Calculations on Zr₂N₂S (Immm) with revPBE yield an energy of formation of -1.7 eV/atom.

With r2SCAN meta-GGA, we obtain for Ni₅Pd₂ (R3̄m) (spins ferromagnetic) (remark: doubtful: it includes the strain energy of another functional's geometry) an energy of formation of 0.1 eV/atom.

With DFT (PBEsol), we obtain for ordered ZnS₀.₆Se₀.₄ (R3m) (at 2 GPa) a mean electron mass of 0.15 m_e.

Calculations on ordered Al₀.₇₅In₀.₂₅P (Amm2) (+2.25% uniaxial strain along [100], other dimensions held) with r2SCAN+rVV10 yield a computed band gap of 1.8 eV.

With r2SCAN meta-GGA, we obtain for Pd₂Cd (Fd3̄m) a volume of 17 Å³/atom.

Calculations on GeSi2N4 (I-42d) with MACE-MPA-0 (machine-learned potential) yield a volume of 10 Å³/atom.

Calculations on Ru₂LaKSe₆ (P4/mmm) with MACE-MPA-0 (machine-learned potential) (remark: without LO-TO splitting) yield a top optical phonon of 301 cm-1.

With DFT (PBE), we obtain for Ir2RhCoAl4 (P4/mmm) a volume of 13 Å³/atom.

Calculations on Al₇Cu₃Co₂Ru₂ (P4mm) (+1.6% biaxial strain in the (001) plane) with DFT (PBE) yield a volume of 13 Å³/atom.

With DFT (PBEsol), we obtain for FeTiO3 (R3c) (on the lattice of MnTiO3) a mean distance to the nearest neighbour of 1.941 Å and a mean distance from the Fe site to its 6 nearest neighbours of 2.082 Å.

With DFT (PBE), we obtain for PtCoSi₂ (P2₁) an energy of formation of -0.4 eV/atom.

Calculations on Ni₃Fe₂Mn (Pmmm) (+1.5% biaxial strain in the (100) plane) with DFT (PBEsol) yield a volume of 11 Å³/atom.

Calculations on Cu₂Sn₃CdO₆ (P4mm) with DFT-LDA (remark: doubtful) yield a largest spin moment on one atom of 0.003 μB.

Measurements on AlN (F-43m) find a highest zone-centre phonon of 646 cm⁻¹ (film, infrared spectroscopic ellipsometry). Calculations on aluminium nitride (AlN) (Fm3̄m) with DFT (PBEsol) (remark: without LO-TO splitting) yield a top optical phonon of 467 cm-1.

With DFT-LDA, we obtain for In5Bi3 (I4/mcm) a density of states within about 0.4 eV of the Fermi level of 0.485 states/eV per atom.

With PBE+U, we obtain for W₃Ni₄FeO₁₆ (C2) a largest spin moment on one atom of 3.350 μB.